First-principles data

HgZn4S5 (R3m) by DFT-PBE → energy of formation -0.6 eV per atom
Al2SeS (R3m) by DFT (LDA) → volume 22 Å³ per atom
beta-titanium, at 1.5 GPa by DFT-r2SCAN → density of states within about 0.2 eV of the Fermi level 2.172 states/eV per atom, mean Fermi velocity 3.081 10⁵ m/s
cubic BaSnO3 (Pm-3m), started as Pm-3m by rigid-ion Morse (force field) → bulk modulus 154 GPa [experimental value: bulk modulus = 176 GPa (cubic perovskite, powder, 300 K, high-pressure synchrotron x-ray diffraction)]
ordered In$_{0.5}$Ga$_{0.5}$S, 2D form by DFT-r2SCAN → mean in-plane Young's modulus of the sheet 70.71 N/m
anatase-type zirconium(IV) oxide (I4$_{1}$/amd, No. 141) by DFT-PBE (remark: doubtful) → hole mass (harmonic mean over directions) 1.879 m_e
γ-gallium monoselenide (R3m, No. 160), -1% biaxial strain in the (0001) plane by r2SCAN+D3(BJ) → strain normal to the (0001) plane 0.582 %
ordered Ge$_{0.25}$Si$_{0.75}$O$_{2}$ (C2, No. 5), -2% biaxial strain in the (100) plane by DFT-r2SCAN → theoretical smallest direct gap 5.704 eV
Co$_{2}$MnPd (P4mm, No. 99) by optB88-vdW → net moment 1.7 μB per atom
NTiW (Cm, No. 8) by PET-OMAD-S (machine-learned potential) → bulk modulus 258 GPa
Sc2BiFeO6 (Cm) by DFT-PBEsol → lattice constant a 8.367 Å, lattice constant b 6.006 Å, lattice constant c 6.745 Å, density 4.416 g/cm³, mean distance to the nearest neighbour 1.938 Å, β of the conventional cell 90.17 °
BiCl$_{4}$K, 2D form by HSE06@PBE → electron affinity 4.4 eV